Relaxed structures from a DFT study of Mn on Al's site in AlSb (F-43m)

They can include metastable forms and reference structures, such as a clean host or a free molecule. Learned potentials proposed many of the starting structures, and made any amorphous part.

A periodic cell (Al26MnSb27, charge +1, net moment 3 μB), relaxed in HSE06:
54
Lattice="9.2372 0 -9.2372 0 9.2372 -9.2372 9.2372 9.2372 0" pbc="T T T"
Sb 10.805 10.74 -16.905
Sb 13.852 13.85 -16.929
Sb 16.865 16.905 -16.879
Al 9.262 6.176 -15.37
Al 12.34 9.245 -15.37
Al 9.25 12.301 -15.394
Sb 13.855 10.8 -13.855
Sb 16.93 13.85 -13.851
Sb 10.781 13.852 -13.858
Sb 13.856 16.909 -13.854
Sb 10.789 7.709 -13.833
Sb 7.705 10.788 -13.835
Al 6.174 6.164 -12.3
Al 9.239 9.24 -12.302
Al 12.306 12.319 -12.309
Sb 10.775 4.599 -10.765
Sb 7.708 7.696 -10.766
Sb 13.832 7.703 -10.785
Sb 16.888 10.744 -10.826
Sb 4.639 10.785 -10.768
Sb 10.771 10.786 -10.77
Sb 13.86 13.849 -10.782
Sb 7.702 13.875 -10.772
Sb 10.832 16.905 -10.847
Al 15.369 6.167 -9.259
Al 6.16 3.068 -9.215
Al 9.238 6.146 -9.235
Al 3.101 6.177 -9.205
Al 6.172 9.239 -9.234
Al 12.301 9.238 -9.239
Al 3.079 12.301 -9.23
Al 9.236 12.331 -9.238
Mn 9.236 18.445 -9.238
Sb 7.71 4.598 -7.695
Sb 4.641 7.71 -7.684
Sb 10.77 7.694 -7.704
Sb 7.704 10.787 -7.702
Sb 13.833 10.779 -7.698
Sb 10.77 13.875 -7.701
Al 3.075 3.105 -6.161
Al 6.164 6.144 -6.163
Al 12.306 6.159 -6.169
Al 9.235 9.237 -6.173
Al 6.165 12.319 -6.166
Al 6.133 0.055 -6.123
Sb 4.62 4.621 -4.617
Sb 7.689 7.703 -4.641
Sb 10.775 10.78 -4.642
Al 3.112 0.056 -3.105
Al 0.016 3.068 -3.078
Al 6.165 3.103 -3.072
Al 3.073 6.144 -3.073
Al 9.218 6.166 -3.107
Al 6.122 9.228 -3.115

A periodic cell (Al26MnSb27, net moment 4 μB), relaxed in HSE06:
54
Lattice="9.2372 0 -9.2372 0 9.2372 -9.2372 9.2372 9.2372 0" pbc="T T T"
Al 12.301 12.318 -18.45
Sb 10.776 10.772 -16.932
Sb 13.844 13.854 -16.931
Sb 16.906 16.859 -16.898
Al 9.243 6.146 -15.371
Al 12.31 9.27 -15.4
Al 9.263 12.319 -15.408
Al 15.386 12.323 -15.389
Sb 10.787 7.702 -13.857
Sb 7.715 10.785 -13.854
Sb 13.854 10.775 -13.858
Sb 10.781 13.854 -13.866
Sb 13.855 16.945 -13.856
Sb 16.927 13.855 -13.846
Al 6.162 6.173 -12.31
Al 12.316 6.162 -12.312
Al 9.248 9.237 -12.315
Al 15.398 9.271 -12.314
Al 6.16 12.316 -12.315
Al 12.323 12.322 -12.324
Al 18.452 12.326 -12.306
Sb 10.776 4.616 -10.775
Sb 7.703 7.707 -10.771
Sb 13.861 7.703 -10.784
Sb 4.619 10.784 -10.76
Sb 10.781 10.787 -10.779
Sb 16.928 10.783 -10.787
Sb 7.697 13.853 -10.777
Sb 13.865 13.854 -10.782
Sb 10.811 16.858 -10.807
Al 6.17 3.086 -9.257
Al 3.1 6.147 -9.228
Al 15.377 6.147 -9.24
Al 9.237 6.156 -9.236
Al 6.158 9.236 -9.226
Al 12.318 9.237 -9.245
Al 9.238 12.319 -9.235
Mn 9.229 18.438 -9.244
Sb 7.7 4.615 -7.697
Sb 4.617 7.703 -7.686
Sb 10.772 7.707 -7.702
Sb 7.694 10.786 -7.692
Sb 13.857 10.783 -7.711
Sb 10.781 13.851 -7.692
Al 6.172 0.034 -6.167
Al 3.083 3.078 -6.153
Al 6.163 6.162 -6.158
Al 12.311 6.17 -6.163
Al 9.228 9.237 -6.157
Sb 4.621 4.62 -4.616
Sb 7.69 7.703 -4.613
Sb 10.762 10.783 -4.617
Al 3.068 0.034 -3.066
Al 9.235 6.146 -3.099

A periodic cell (Al26MnSb27, charge -1, net moment 5 μB), relaxed in HSE06:
54
Lattice="9.2372 0 -9.2372 0 9.2372 -9.2372 9.2372 9.2372 0" pbc="T T T"
Al 12.304 12.307 -18.451
Al 15.393 15.393 -18.442
Sb 10.777 10.791 -16.935
Sb 13.846 13.848 -16.938
Sb 16.901 16.905 -16.898
Al 12.302 9.272 -15.41
Al 9.261 12.307 -15.408
Al 15.387 12.317 -15.388
Al 12.317 15.387 -15.392
Al 18.446 15.394 -15.391
Al 15.395 18.452 -15.392
Sb 10.776 7.702 -13.868
Sb 7.694 10.785 -13.863
Sb 13.853 10.768 -13.859
Sb 10.773 13.847 -13.864
Sb 13.856 16.934 -13.854
Sb 16.939 13.849 -13.849
Al 12.316 6.174 -12.31
Al 9.236 9.239 -12.325
Al 15.405 9.275 -12.304
Al 6.166 12.325 -12.309
Al 12.323 12.317 -12.323
Al 18.452 12.312 -12.303
Al 9.269 15.394 -12.318
Al 15.396 15.388 -12.316
Al 12.319 18.453 -12.316
Sb 10.78 4.62 -10.778
Sb 7.697 7.702 -10.777
Sb 13.871 7.704 -10.771
Sb 4.612 10.785 -10.781
Sb 10.777 10.78 -10.777
Sb 16.927 10.798 -10.783
Sb 13.863 13.85 -10.773
Sb 7.703 13.874 -10.772
Sb 10.813 16.905 -10.809
Al 15.406 12.312 -9.259
Al 12.32 15.393 -9.264
Al 9.237 6.154 -9.236
Al 6.149 9.239 -9.237
Al 12.326 9.241 -9.234
Al 9.238 12.323 -9.235
Mn 9.23 18.427 -9.243
Sb 7.695 4.619 -7.693
Sb 4.607 7.702 -7.698
Sb 10.779 7.702 -7.696
Sb 7.698 10.78 -7.695
Sb 13.867 10.785 -7.692
Sb 10.775 13.872 -7.697
Al 3.075 3.084 -6.16
Al 6.165 6.174 -6.158
Al 9.24 9.24 -6.147
Sb 4.62 4.63 -4.617
Sb 7.702 7.706 -4.601
Sb 10.78 10.785 -4.607

A periodic cell (Al26MnSb27, charge +2, net moment 2 μB), relaxed in HSE06:
54
Lattice="9.2372 0 -9.2372 0 9.2372 -9.2372 9.2372 9.2372 0" pbc="T T T"
Al 12.292 12.306 -18.448
Sb 10.785 10.771 -16.884
Sb 13.863 13.846 -16.94
Sb 16.876 16.86 -16.851
Al 12.315 9.277 -15.368
Al 9.227 12.313 -15.385
Sb 13.858 10.8 -13.859
Sb 10.788 13.837 -13.872
Sb 13.858 16.915 -13.855
Sb 10.789 7.706 -13.828
Sb 7.696 10.792 -13.822
Sb 16.932 13.845 -13.845
Al 6.166 6.154 -12.302
Al 12.318 6.169 -12.293
Al 9.226 9.251 -12.293
Al 12.306 12.319 -12.306
Sb 10.82 16.855 -10.875
Sb 10.78 4.609 -10.765
Sb 7.69 7.686 -10.765
Sb 13.872 7.704 -10.785
Sb 4.612 10.789 -10.763
Sb 10.778 10.766 -10.763
Sb 16.897 10.778 -10.843
Sb 13.853 13.848 -10.776
Sb 7.705 13.856 -10.782
Al 6.176 3.072 -9.226
Al 3.088 6.16 -9.2
Al 9.234 6.164 -9.233
Al 12.326 9.245 -9.233
Al 6.147 9.254 -9.237
Al 9.238 12.332 -9.238
Mn 9.245 18.46 -9.244
Sb 7.701 4.61 -7.693
Sb 4.604 7.713 -7.686
Sb 10.787 7.681 -7.706
Sb 7.703 10.768 -7.71
Sb 13.855 10.783 -7.702
Sb 10.773 13.858 -7.695
Al 3.092 3.099 -6.167
Al 6.15 6.173 -6.173
Al 12.317 6.151 -6.17
Al 9.247 9.246 -6.177
Al 6.171 12.323 -6.169
Al 6.149 0.059 -6.128
Al 0.047 6.147 -6.111
Sb 4.617 4.631 -4.618
Sb 7.694 7.697 -4.644
Sb 10.78 10.786 -4.648
Al 3.094 0.055 -3.102
Al 0.029 3.078 -3.084
Al 6.14 3.103 -3.062
Al 9.207 6.132 -3.135
Al 6.144 9.256 -3.117
Al 6.148 6.151 -0.03

A periodic cell (Al26MnSb27, charge -2, net moment 4 μB), relaxed in HSE06:
54
Lattice="9.2372 0 -9.2372 0 9.2372 -9.2372 9.2372 9.2372 0" pbc="T T T"
Al 12.311 12.318 -18.447
Sb 10.792 10.814 -16.917
Sb 13.854 13.862 -16.933
Sb 16.928 16.91 -16.925
Al 12.305 9.267 -15.406
Al 9.263 12.318 -15.399
Al 15.387 12.312 -15.388
Al 12.314 15.385 -15.395
Al 15.406 18.435 -15.404
Sb 10.776 7.7 -13.875
Sb 7.699 10.782 -13.871
Sb 13.855 10.773 -13.857
Sb 10.777 13.863 -13.855
Sb 16.933 13.864 -13.856
Sb 13.855 16.937 -13.856
Al 12.318 6.173 -12.312
Al 9.241 9.232 -12.329
Al 15.406 9.271 -12.304
Al 6.158 12.301 -12.316
Al 12.323 12.312 -12.324
Al 18.451 12.323 -12.313
Al 9.263 15.383 -12.302
Al 15.396 15.387 -12.315
Al 12.306 18.435 -12.305
Sb 10.782 4.627 -10.78
Sb 7.699 7.71 -10.776
Sb 13.879 7.703 -10.772
Sb 4.603 10.782 -10.774
Sb 10.78 10.779 -10.78
Sb 16.916 10.823 -10.796
Sb 7.698 13.854 -10.776
Sb 13.855 13.864 -10.779
Sb 10.786 16.911 -10.781
Al 15.398 12.323 -9.261
Al 12.305 15.382 -9.259
Mn 9.232 0.01 -9.24
Al 9.238 6.153 -9.236
Al 6.145 9.231 -9.233
Al 12.331 9.234 -9.239
Al 9.238 12.305 -9.236
Al 6.171 15.381 -9.21
Sb 7.694 4.626 -7.692
Sb 4.599 7.7 -7.698
Sb 10.777 7.711 -7.697
Sb 7.693 10.778 -7.693
Sb 13.874 10.783 -7.697
Sb 10.779 13.853 -7.695
Al 6.161 6.173 -6.156
Al 12.32 12.301 -6.154
Al 9.215 15.382 -6.169
Al 9.234 9.234 -6.143
Sb 4.62 4.627 -4.617
Sb 7.701 7.704 -4.595
Sb 10.776 10.783 -4.601

A periodic cell (Al26MnSb27, charge +3, net moment 1 μB), relaxed in HSE06 with forces of up to 0.14 eV/Å left:
54
Lattice="9.2372 0 -9.2372 0 9.2372 -9.2372 9.2372 9.2372 0" pbc="T T T"
Sb 10.772 10.801 -16.948
Sb 13.847 13.83 -16.92
Sb 16.876 16.864 -16.88
Al 12.326 9.265 -15.387
Sb 10.778 7.717 -13.858
Sb 13.858 10.794 -13.854
Sb 10.786 13.831 -13.863
Sb 16.926 13.842 -13.853
Sb 13.855 16.899 -13.857
Sb 7.697 10.783 -13.838
Al 6.172 6.151 -12.305
Al 12.323 6.186 -12.32
Al 9.23 9.253 -12.305
Al 15.39 9.253 -12.318
Al 12.305 12.311 -12.303
Sb 10.776 4.646 -10.781
Sb 7.696 7.689 -10.78
Sb 13.852 7.709 -10.773
Sb 4.641 10.783 -10.781
Sb 10.773 10.759 -10.771
Sb 16.923 10.82 -10.778
Sb 7.703 13.834 -10.772
Sb 13.861 13.839 -10.791
Sb 10.839 16.863 -10.828
Al 6.144 3.1 -9.176
Al 3.119 6.122 -9.177
Al 9.236 6.18 -9.237
Al 12.307 9.249 -9.224
Al 6.171 9.253 -9.244
Al 9.239 12.313 -9.234
Mn 9.225 18.412 -9.25
Sb 7.694 4.646 -7.694
Sb 4.622 7.717 -7.697
Sb 10.777 7.684 -7.695
Sb 7.705 10.759 -7.7
Sb 13.833 10.782 -7.691
Sb 10.776 13.834 -7.699
Al 9.191 3.094 -6.153
Al 12.303 6.148 -6.168
Al 9.247 9.249 -6.162
Al 6.175 12.312 -6.165
Al 6.134 0.057 -6.133
Al 3.084 3.096 -6.146
Al 0.056 6.126 -6.125
Al 6.155 6.186 -6.147
Sb 4.616 4.635 -4.619
Sb 7.7 7.709 -4.614
Sb 10.778 10.781 -4.633
Al 3.106 0.056 -3.102
Al 0.049 3.097 -3.086
Al 6.154 3.103 -3.086
Al 9.194 6.123 -3.109
Al 3.089 3.098 -0.055
Al 6.123 6.12 -0.049

A periodic cell (Al26MnSb27, charge +2, net moment 4 μB), relaxed in HSE06:
54
Lattice="9.2372 0 -9.2372 0 9.2372 -9.2372 9.2372 9.2372 0" pbc="T T T"
Al 12.308 12.304 -18.464
Sb 10.805 10.74 -16.901
Sb 13.851 13.839 -16.935
Sb 16.858 16.892 -16.868
Al 9.263 6.181 -15.373
Al 12.334 9.254 -15.376
Al 9.251 12.305 -15.4
Sb 13.854 10.787 -13.856
Sb 10.777 13.841 -13.859
Sb 13.858 16.91 -13.853
Sb 10.786 7.704 -13.835
Sb 7.706 10.784 -13.836
Sb 16.938 13.841 -13.849
Al 6.172 6.163 -12.301
Al 12.307 6.154 -12.308
Al 9.237 9.25 -12.302
Al 12.31 12.327 -12.31
Sb 10.839 16.892 -10.858
Sb 10.775 4.594 -10.764
Sb 7.705 7.688 -10.768
Sb 13.837 7.696 -10.782
Sb 16.885 10.746 -10.831
Sb 4.636 10.783 -10.769
Sb 10.774 10.781 -10.769
Sb 13.862 13.84 -10.773
Sb 7.702 13.87 -10.772
Al 15.373 6.172 -9.255
Al 6.166 3.069 -9.216
Al 3.096 6.183 -9.209
Al 9.238 6.155 -9.235
Al 6.169 9.249 -9.237
Al 12.306 9.246 -9.236
Al 9.236 12.34 -9.238
Mn 9.236 18.446 -9.238
Sb 7.711 4.594 -7.696
Sb 4.637 7.704 -7.688
Sb 10.774 7.685 -7.701
Sb 7.702 10.78 -7.702
Sb 13.835 10.777 -7.697
Sb 10.77 13.871 -7.702
Al 3.074 3.11 -6.163
Al 6.164 6.154 -6.168
Al 12.309 6.161 -6.166
Al 9.236 9.246 -6.171
Al 6.165 12.327 -6.163
Al 6.136 0.06 -6.126
Sb 4.618 4.619 -4.617
Sb 7.691 7.696 -4.639
Sb 10.775 10.778 -4.641
Al 3.109 0.061 -3.103
Al 0.017 3.07 -3.074
Al 6.164 3.109 -3.072
Al 9.219 6.17 -3.107
Al 6.127 9.235 -3.111

A periodic cell (Al26MnSb27, charge +3, net moment 3 μB), relaxed in HSE06:
54
Lattice="9.2372 0 -9.2372 0 9.2372 -9.2372 9.2372 9.2372 0" pbc="T T T"
Al 12.285 12.308 -18.447
Sb 13.869 13.839 -16.95
Sb 10.773 10.762 -16.881
Sb 16.879 16.864 -16.834
Al 12.31 9.283 -15.369
Al 12.318 15.385 -15.405
Sb 13.86 10.782 -13.859
Sb 10.784 13.825 -13.869
Sb 13.858 16.903 -13.855
Sb 10.787 7.705 -13.821
Sb 7.692 10.788 -13.819
Sb 16.937 13.834 -13.848
Al 6.164 6.149 -12.304
Al 12.319 6.179 -12.288
Al 9.221 9.261 -12.288
Al 12.312 12.326 -12.307
Sb 10.822 16.856 -10.89
Sb 10.78 4.603 -10.764
Sb 7.684 7.675 -10.765
Sb 13.874 7.702 -10.782
Sb 4.607 10.785 -10.765
Sb 10.783 10.761 -10.765
Sb 16.909 10.772 -10.845
Sb 13.85 13.84 -10.767
Sb 7.709 13.851 -10.782
Al 6.181 3.072 -9.227
Al 3.08 6.171 -9.203
Al 9.233 6.169 -9.233
Al 6.145 9.265 -9.24
Al 12.327 9.257 -9.229
Al 9.239 12.338 -9.237
Mn 9.244 18.442 -9.248
Sb 7.698 4.604 -7.695
Sb 4.6 7.713 -7.691
Sb 10.792 7.668 -7.705
Sb 7.7 10.764 -7.708
Sb 13.858 10.78 -7.699
Sb 10.771 13.854 -7.695
Al 3.094 3.108 -6.171
Al 6.146 6.183 -6.179
Al 9.252 9.257 -6.18
Al 6.166 12.331 -6.167
Al 6.144 0.061 -6.121
Al 9.218 3.082 -6.146
Al 0.05 6.154 -6.107
Sb 7.696 7.694 -4.653
Sb 10.785 10.783 -4.652
Sb 4.617 4.629 -4.618
Al 3.098 0.056 -3.111
Al 0.036 3.083 -3.088
Al 6.137 3.113 -3.058
Al 9.204 6.142 -3.138
Al 6.151 9.261 -3.114
Al 6.159 6.167 -0.027

A periodic cell (Al26MnSb27, charge +1, net moment 5 μB), relaxed in DD-RSH-CAM:
54
Lattice="9.2372 0 -9.2372 0 9.2372 -9.2372 9.2372 9.2372 0" pbc="T T T"
Sb 10.827 10.771 -16.884
Sb 13.851 13.85 -16.925
Sb 16.838 16.876 -16.851
Al 9.259 6.171 -15.364
Al 12.343 9.247 -15.368
Al 9.25 12.308 -15.388
Sb 13.855 10.803 -13.855
Sb 16.926 13.849 -13.851
Sb 10.785 13.852 -13.858
Sb 13.856 16.904 -13.854
Sb 10.789 7.708 -13.834
Sb 7.703 10.788 -13.836
Al 6.175 6.165 -12.299
Al 9.238 9.241 -12.304
Al 12.305 12.319 -12.308
Sb 10.861 16.876 -10.875
Sb 10.776 4.599 -10.766
Sb 7.71 7.697 -10.765
Sb 13.833 7.701 -10.785
Sb 4.639 10.785 -10.771
Sb 10.77 10.785 -10.769
Sb 16.864 10.779 -10.849
Sb 13.861 13.849 -10.786
Sb 7.701 13.876 -10.773
Al 15.364 6.162 -9.255
Al 6.153 3.075 -9.214
Al 9.238 6.145 -9.235
Al 3.107 6.171 -9.208
Al 6.17 9.24 -9.235
Al 12.303 9.238 -9.239
Al 3.086 12.308 -9.23
Al 9.236 12.334 -9.238
Mn 9.235 18.44 -9.238
Sb 7.71 4.599 -7.694
Sb 4.641 7.708 -7.683
Sb 10.769 7.694 -7.704
Sb 7.705 10.785 -7.703
Sb 13.833 10.779 -7.695
Sb 10.77 13.876 -7.701
Al 3.075 3.106 -6.161
Al 6.164 6.144 -6.164
Al 12.306 6.161 -6.169
Al 9.235 9.237 -6.171
Al 6.167 12.319 -6.168
Al 6.128 0.048 -6.117
Sb 4.62 4.62 -4.617
Sb 7.689 7.701 -4.64
Sb 10.777 10.78 -4.641
Al 3.118 0.049 -3.11
Al 0.016 3.076 -3.085
Al 6.165 3.103 -3.071
Al 3.072 6.145 -3.073
Al 9.221 6.161 -3.112
Al 6.119 9.23 -3.118

A periodic cell (Al26MnSb27, net moment 4 μB), relaxed in DD-RSH-CAM:
54
Lattice="9.2372 0 -9.2372 0 9.2372 -9.2372 9.2372 9.2372 0" pbc="T T T"
Al 12.308 12.324 -18.45
Sb 10.798 10.793 -16.912
Sb 13.843 13.854 -16.927
Sb 16.876 16.84 -16.87
Al 9.24 6.142 -15.367
Al 12.316 9.269 -15.394
Al 9.263 12.325 -15.402
Al 15.387 12.324 -15.39
Sb 10.786 7.7 -13.857
Sb 7.713 10.784 -13.854
Sb 13.854 10.778 -13.858
Sb 10.785 13.854 -13.867
Sb 13.855 16.941 -13.856
Sb 16.923 13.855 -13.845
Al 6.161 6.176 -12.311
Al 12.317 6.162 -12.312
Al 9.248 9.238 -12.316
Al 15.392 9.27 -12.319
Al 6.16 12.316 -12.314
Al 12.322 12.323 -12.323
Al 18.452 12.331 -12.312
Sb 10.777 4.615 -10.776
Sb 7.703 7.707 -10.77
Sb 13.862 7.701 -10.783
Sb 4.619 10.784 -10.762
Sb 10.78 10.786 -10.778
Sb 16.906 10.804 -10.807
Sb 7.696 13.854 -10.778
Sb 13.866 13.854 -10.786
Sb 10.84 16.84 -10.836
Al 15.4 12.329 -9.257
Al 3.105 6.143 -9.232
Al 15.373 6.143 -9.236
Al 9.237 6.155 -9.236
Al 6.157 9.237 -9.227
Al 12.319 9.238 -9.245
Al 9.238 12.322 -9.235
Mn 9.229 18.433 -9.244
Sb 7.699 4.615 -7.696
Sb 4.616 7.701 -7.686
Sb 10.772 7.708 -7.703
Sb 7.695 10.786 -7.693
Sb 13.857 10.783 -7.709
Sb 10.783 13.852 -7.69
Al 6.163 0.032 -6.158
Al 3.083 3.079 -6.153
Al 6.162 6.162 -6.157
Al 12.311 6.173 -6.163
Al 9.229 9.237 -6.156
Sb 4.621 4.619 -4.616
Sb 7.69 7.701 -4.612
Sb 10.764 10.783 -4.617
Al 3.077 0.031 -3.075
Al 9.239 6.143 -3.103

A periodic cell (Al26MnSb27, charge -1, net moment 5 μB), relaxed in DD-RSH-CAM:
54
Lattice="9.2372 0 -9.2372 0 9.2372 -9.2372 9.2372 9.2372 0" pbc="T T T"
Al 12.311 12.314 -18.454
Al 15.387 15.386 -18.444
Sb 10.797 10.812 -16.915
Sb 13.846 13.848 -16.934
Sb 16.878 16.884 -16.875
Al 12.308 9.269 -15.404
Al 9.259 12.314 -15.401
Al 15.388 12.316 -15.389
Al 12.316 15.389 -15.393
Al 18.448 15.387 -15.385
Al 15.388 18.454 -15.384
Sb 10.776 7.702 -13.867
Sb 7.693 10.786 -13.861
Sb 13.852 10.772 -13.859
Sb 10.777 13.847 -13.864
Sb 13.856 16.93 -13.854
Sb 16.935 13.849 -13.849
Al 12.316 6.174 -12.311
Al 9.236 9.239 -12.325
Al 15.399 9.273 -12.31
Al 6.166 12.325 -12.309
Al 12.322 12.316 -12.322
Al 18.454 12.318 -12.31
Al 9.268 15.387 -12.324
Al 15.397 15.389 -12.315
Al 12.326 18.454 -12.323
Sb 10.781 4.621 -10.779
Sb 7.698 7.702 -10.776
Sb 13.87 7.704 -10.771
Sb 4.614 10.786 -10.782
Sb 10.777 10.779 -10.776
Sb 16.907 10.82 -10.803
Sb 13.863 13.85 -10.777
Sb 7.702 13.874 -10.772
Sb 10.836 16.884 -10.831
Al 15.399 12.318 -9.256
Al 12.326 15.386 -9.262
Al 9.237 6.154 -9.236
Al 6.15 9.239 -9.237
Al 12.326 9.241 -9.234
Al 9.238 12.323 -9.235
Mn 9.229 18.426 -9.244
Sb 7.694 4.62 -7.693
Sb 4.608 7.701 -7.698
Sb 10.778 7.703 -7.697
Sb 7.698 10.779 -7.696
Sb 13.865 10.786 -7.691
Sb 10.776 13.871 -7.697
Al 3.076 3.085 -6.16
Al 6.164 6.174 -6.157
Al 9.24 9.24 -6.147
Sb 4.62 4.63 -4.617
Sb 7.701 7.705 -4.602
Sb 10.781 10.786 -4.608

A periodic cell (Al26MnSb27, charge +2, net moment 2 μB), relaxed in DD-RSH-CAM:
54
Lattice="9.2372 0 -9.2372 0 9.2372 -9.2372 9.2372 9.2372 0" pbc="T T T"
Al 12.294 12.311 -18.451
Sb 10.801 10.797 -16.874
Sb 13.862 13.845 -16.943
Sb 16.843 16.827 -16.82
Al 12.313 9.279 -15.372
Sb 13.858 10.796 -13.86
Sb 10.786 13.835 -13.872
Sb 13.857 16.915 -13.855
Sb 10.788 7.71 -13.829
Sb 7.697 10.791 -13.822
Sb 16.933 13.844 -13.845
Al 6.165 6.153 -12.301
Al 12.318 6.175 -12.295
Al 9.225 9.251 -12.291
Al 12.309 12.318 -12.307
Sb 16.878 10.811 -10.858
Sb 10.857 16.822 -10.904
Sb 10.782 4.613 -10.767
Sb 7.69 7.685 -10.765
Sb 13.872 7.707 -10.784
Sb 4.613 10.79 -10.762
Sb 10.781 10.768 -10.765
Sb 13.853 13.848 -10.773
Sb 7.707 13.854 -10.78
Al 6.173 3.078 -9.224
Al 3.093 6.156 -9.198
Al 9.234 6.164 -9.232
Al 12.325 9.245 -9.233
Al 6.148 9.254 -9.238
Al 9.239 12.327 -9.238
Mn 9.241 18.447 -9.246
Sb 7.698 4.614 -7.691
Sb 4.605 7.715 -7.687
Sb 10.788 7.68 -7.705
Sb 7.702 10.77 -7.709
Sb 13.855 10.784 -7.703
Sb 10.773 13.856 -7.696
Al 3.09 3.098 -6.167
Al 12.317 6.149 -6.171
Al 6.149 6.178 -6.17
Al 9.248 9.246 -6.178
Al 6.169 12.322 -6.169
Al 6.145 0.058 -6.126
Al 9.225 3.078 -6.149
Al 0.049 6.144 -6.109
Sb 4.616 4.629 -4.618
Sb 7.696 7.702 -4.642
Sb 10.778 10.786 -4.648
Al 3.098 0.056 -3.104
Al 0.031 3.082 -3.084
Al 6.141 3.103 -3.062
Al 9.205 6.129 -3.136
Al 6.147 9.258 -3.113
Al 6.145 6.147 -0.032

A periodic cell (Al26MnSb27, charge -2, net moment 4 μB), relaxed in DD-RSH-CAM:
54
Lattice="9.2372 0 -9.2372 0 9.2372 -9.2372 9.2372 9.2372 0" pbc="T T T"
Al 12.312 12.315 -18.451
Al 15.398 15.386 -18.449
Sb 10.812 10.825 -16.898
Sb 13.851 13.858 -16.941
Sb 16.904 16.892 -16.901
Al 12.311 9.262 -15.4
Al 9.26 12.315 -15.399
Al 15.386 12.312 -15.385
Al 12.318 15.385 -15.393
Al 18.454 15.385 -15.396
Al 15.402 18.443 -15.401
Sb 10.778 7.704 -13.871
Sb 7.698 10.78 -13.866
Sb 13.854 10.772 -13.856
Sb 10.769 13.858 -13.859
Sb 16.941 13.861 -13.854
Sb 13.855 16.946 -13.855
Al 12.318 6.168 -12.313
Al 9.242 9.229 -12.325
Al 15.401 9.265 -12.31
Al 6.164 12.307 -12.31
Al 12.325 12.312 -12.325
Al 18.452 12.319 -12.314
Al 9.261 15.387 -12.312
Al 15.394 15.385 -12.317
Al 12.31 18.443 -12.309
Sb 10.781 4.627 -10.779
Sb 7.695 7.707 -10.778
Sb 13.874 7.706 -10.776
Sb 4.608 10.781 -10.775
Sb 10.783 10.783 -10.781
Sb 16.897 10.833 -10.815
Sb 7.702 13.865 -10.771
Sb 13.858 13.861 -10.77
Sb 10.81 16.893 -10.806
Al 15.398 12.319 -9.259
Al 12.315 15.385 -9.257
Al 9.237 6.153 -9.237
Al 6.149 9.229 -9.232
Al 12.327 9.23 -9.24
Mn 18.469 9.243 -9.24
Al 9.238 12.303 -9.236
Sb 7.695 4.627 -7.693
Sb 4.603 7.704 -7.695
Sb 10.779 7.708 -7.695
Sb 7.692 10.783 -7.691
Sb 13.868 10.782 -7.697
Sb 10.775 13.864 -7.699
Al 6.161 6.168 -6.156
Al 12.314 12.307 -6.16
Al 9.234 9.231 -6.147
Sb 4.62 4.626 -4.616
Sb 7.699 7.706 -4.6
Sb 10.777 10.782 -4.606

A periodic cell (Al26MnSb27, charge +3, net moment 1 μB), relaxed in DD-RSH-CAM:
54
Lattice="9.2372 0 -9.2372 0 9.2372 -9.2372 9.2372 9.2372 0" pbc="T T T"
Sb 10.81 10.828 -16.907
Sb 13.844 13.829 -16.926
Sb 16.833 16.82 -16.838
Al 12.333 9.279 -15.38
Sb 10.78 7.72 -13.863
Sb 13.862 10.797 -13.851
Sb 10.784 13.83 -13.867
Sb 16.932 13.846 -13.853
Sb 13.854 16.908 -13.856
Sb 7.697 10.78 -13.843
Al 6.172 6.151 -12.306
Al 12.323 6.19 -12.317
Al 9.233 9.252 -12.304
Al 15.386 9.254 -12.321
Al 12.309 12.312 -12.3
Sb 10.878 16.82 -10.873
Sb 10.777 4.64 -10.784
Sb 7.695 7.688 -10.781
Sb 13.852 7.711 -10.772
Sb 4.638 10.782 -10.78
Sb 10.775 10.764 -10.771
Sb 16.875 10.853 -10.829
Sb 7.704 13.84 -10.77
Sb 13.864 13.842 -10.785
Mn 9.223 18.425 -9.252
Al 6.148 3.094 -9.184
Al 3.118 6.127 -9.181
Al 9.237 6.177 -9.235
Al 12.309 9.248 -9.223
Al 6.172 9.253 -9.241
Al 9.241 12.313 -9.233
Sb 7.691 4.64 -7.694
Sb 4.618 7.72 -7.696
Sb 10.776 7.686 -7.695
Sb 7.704 10.764 -7.699
Sb 13.836 10.781 -7.691
Sb 10.775 13.84 -7.701
Al 3.078 3.093 -6.151
Al 9.201 3.09 -6.156
Al 12.304 6.147 -6.168
Al 9.248 9.248 -6.16
Al 6.176 12.313 -6.163
Al 6.135 0.047 -6.137
Al 0.053 6.13 -6.126
Al 6.159 6.19 -6.146
Sb 4.614 4.629 -4.622
Sb 7.7 7.712 -4.613
Sb 10.776 10.781 -4.628
Al 3.101 0.047 -3.099
Al 0.04 3.094 -3.083
Al 6.159 3.101 -3.082
Al 9.197 6.122 -3.111
Al 3.083 3.091 -0.043
Al 6.121 6.122 -0.044
